Task: estimate the DFT-PBE result for Hf3VFe2Si6 (space group Immm).
Answer: volume 14 Å³ per atom

Task: estimate the HSE03 result for ordered Ge0.5Si0.5O2 (space group Cmmm) (in the SnSiO4 lattice).
Answer: theoretical smallest direct gap 2.688 eV

Task: estimate the MACE-MPA-0 (machine-learned potential) result for PtSn4 (space group Ccce) ((001)-plane biaxial strain: +1.5%, cell clamped out of plane).
Answer: energy relative to the unstrained cell 4.556 meV/atom and mean in-plane stress, positive in tension 1.873 GPa

Q: What does SCAN give for a sheet of MoSe2 (+2% uniaxial strain in its plane, at right angles to a shortest lattice vector)?
A: The lowest optical phonon at the zone centre (negative if imaginary) is 168.9 cm⁻¹.

Task: estimate the DFT-PBE result for ZnGeN2 (space group R3m) (+1.6% biaxial strain in the (0001) plane) (remark: without LO-TO splitting).
Answer: top optical phonon 711 cm⁻¹
Experimentally, unstrained ZnGeN2 (Pna21) has a highest zone-centre phonon of 785.9 cm⁻¹ (single crystal, polarized micro-Raman).

Q: What does DFT-PBE give for ScSbTe3 (space group Cc)?
A: The mean distance from the Sc site to its 6 nearest neighbours is 2.988 Å.

Task: estimate the DFT (LDA) result for a nanosheet of SnBiSbSe4 (remark: doubtful).
Answer: ionization potential 5.6 eV

Q: What does DFT-PBE give for ZnSnCSe (space group I212121) (+0.75% [010] uniaxial strain)?
A: The energy relative to the unstrained cell is 0.209 meV/atom and the uniaxial stress, positive in tension is 0.509 GPa.

Q: What does DFT (LDA) give for w-BN (space group P63mc) (2 GPa)?
A: The theoretical band gap is 4.9 eV.
Experiment gives BN (hexagonal, P63/mmc) at ambient pressure a band gap of 6.4 eV (approximate).

Task: estimate the MACE-MPA-0 (machine-learned potential) result for LuBiAl2O6 (space group Fm-3m) (6 GPa).
Answer: volume 10 Å³ per atom

Task: estimate the DFT-PBE result for a nanosheet of ordered GaTe0.5Se0.5 (uniaxial strain of +1% parallel to the shortest primitive vector) (remark: doubtful).
Answer: electron affinity 4.4 eV

Q: What does DFT-PBE give for Ga5AlP6 (space group P3m1)?
A: The theoretical smallest direct gap is 1.370 eV.

Q: What does PW91 give for BaCd2P2 (space group P-3m1)?
A: The theoretical band gap is 0.7 eV.
Experimentally, it has a band gap of 1.46 eV (powder, photoluminescence).

Task: estimate the MACE-MPA-0 (machine-learned potential) result for Fe2PtPd9 (space group P4/mmm).
Answer: energy of formation -0.1 eV per atom

Q: What does DFT-PBEsol give for a sheet of GeBrI (+0.5% biaxial strain in its plane)?
A: The mean distance to the nearest neighbour is 2.864 Å, the height between the outermost atoms is 3.296 Å, the shortest distance from I to its first shell of neighbours is 2.970 Å and the longest distance from I to its first shell of neighbours is 2.970 Å.

Q: What does DFT-r2SCAN give for a nanosheet of SnGeBi4Se8 (in-plane ε_xx = ε_yy = +1.2%) (remark: doubtful: the k-mesh, or the interpolation on it, may be too coarse)?
A: The work function is 5.8 eV.